Calculated properties

## tetragonal CoNiSi4 (P4/mmm)
WC results
DOS near EF (about ±0.4 eV): 0.203 states/eV per atom

## trigonal SnPbSSe(11-20) slab (P3m1), film 8.1 angstroms in thickness
GGA-PBEsol results
mean nearest-neighbour (NN) spacing: 2.711 angstrom
slab thickness between the outermost nuclei: 6.099 angstrom
separation of the closest pair of atoms: 2.694 angstrom

## trigonal TaWS3Se (P3m1), neutral Vac_{S} (site 1 of 3), vs. pure elements, 24 atoms/cell
GGA-PBE results
remark: doubtful: it includes the strain energy of another functional's geometry
E_form: 3.33 eV

## Na2S, (111)-oriented slab, thickness of about 11 Å, with substitution of the outermost Na by Li
HSE06@PBE results
ionization potential (IP): 5.90 eV

## moganite (SiO2)
GGA-PBEsol results
atomic volume: 13.0 Å³ per atom
experimental value: volume = 12.67 Å³/atom (298 K, diffraction)

## rhombohedral GaAl (R-3m), Hg_{Ga}, on 1 of 25 sublattice sites
GGA-PBEsol results
lattice parameter a: 2.876 angstrom
c: 14.34 angstrom
mean dopant–neighbour distance over the 12 closest atoms: 2.933 angstrom
atomic volume change ΔΩ/Ω0: 0.824 %

## monoclinic ZrSnS4 (P2/m), 2D slab, layer number N = 1
optB88-vdW results
EA: 6.61 eV

## monoclinic HfZr2TiO8 (Pm), neutral Ti_{Zr} (4-fold site), 24-atom host supercell
GGA-PBE results
mean outward displacement of first-shell atoms from the defect site: -0.157 angstrom
largest atomic shift in the host crystal: 0.196 angstrom

## orthorhombic PdNiSi2 (Pmn21)
GGA-PBEsol results
formation energy from the elements: -0.56 eV per atom

## Ge3Si (R3m), (11-20) surface, 6.0 Å film, hydrogen-capped
GLLB-SC results
theoretical band gap: 2.14 eV

## rhombohedral Sr3As2O8 (R-3m), Sn_{As}, on 1 of 4 sublattice sites
HSEsol results
theoretical widest gap in the density of states around EF: 3.737 eV
theoretical E_LUMO − E_HOMO: 0.000 eV
total spin moment ms of the cell: 1 μB
largest single-site spin moment (m_max): 0.330 μB

## Al2NP (P3m1)
SevenNet-0 (machine-learned potential) results
formation energy from the elements: -0.73 eV per atom

## CsCl-type RbBr (Pm-3m), (110) surface, 8.6 Å film
GGA-PBEsol results
theoretical band gap: 3.63 eV
experimental value: bulk RbBr (rocksalt, Fm-3m): band gap = 7.4 eV

## GaAs(110) slab, film 8.1 angstroms in thickness
GGA-PBEsol results
remark: doubtful: it includes the strain energy of another functional's geometry
E_surf: 0.70 J/m^2
experimental value: surface energy = 0.86 J/m² (zinc-blende, (110) face)

## monoclinic PtPdGeSi(010) slab (P21/m), film 7.2 angstroms in thickness
DFT-LDA results
work function: 4.84 eV

## O3-NaScO2 (R-3m), (11-20) surface, 7.9 Å film
GGA-PBEsol results
E_surf: 1.59 J/m^2

## 2H-WSSe (P63mc), 2D slab, 3-layer slab
rSCAN results
remark: doubtful
ionization potential (IP): 3.85 eV

## B1 PbS(110) slab, film 12.7 angstroms in thickness
DFT-LDA results
ionization potential (IP): 4.88 eV
experimental value: PbS (Fm-3m): ionisation energy = 5 eV (photoemission threshold)

## tetragonal LaOBiTe2(110) slab (P4/nmm), film 4.2 angstroms in thickness
r²SCAN results
remark: doubtful: the cells may differ in a second way, such as a distortion that only some of them made, so their differences needn't come from the stated change
EA: 4.08 eV

## monoclinic ZrTa4C5 (C2/m), Ti_{Ta} (site 2 of 2), on 1 of 12 sublattice sites
r2SCAN+SOC results
DOS near EF (about ±0.4 eV): 0.275 states/eV per atom

## rhombohedral BiSbSeTe2 (R3m), 2D slab, layer number N = 1
HSEsol results
remark: doubtful
EA: 4.71 eV

## triclinic Ga2O3 (P-1), neutral Vac_{O} (site 2 of 3), 30-atom supercell, Ga-rich conditions
PBE+D3(BJ) results
remark: doubtful: it includes the strain energy of another functional's geometry
E_form: 1.41 eV

## orthorhombic GaAlAsSb (Pmm2), subjected to -3% equibiaxial strain parallel to (001), a {001} plane of the underlying tetragonal lattice
PW91 results
theoretical E_LUMO − E_HOMO: 0.038 eV

## orthorhombic KMgAs (Pmmn), neutral Vac_{K}, 24-atom supercell, -3% in-plane biaxial strain, (100)-oriented in the ordered crystal's frame
GGA-PBE results
mean outward displacement of first-shell atoms from the defect site: -0.060 angstrom
largest atomic shift in the host crystal: 0.189 angstrom